| compound | symmetry | theory | V/N [Å³ per atom] | experimental value |
|---|---|---|---|---|
| Mn₂Fe₅ | #2 | r²SCAN | 12.4 | - |
| SnN2O6 | P21 | r2SCAN+rVV10 | 12.2 | - |
| SbC₂N₂F₅ | #63 | HSE06+D3 | 16.7 | - |
| ZrN | #194 | r²SCAN | 12.1 | ZrN (Fm-3m): volume = 11.99 Å³/atom (diffraction) |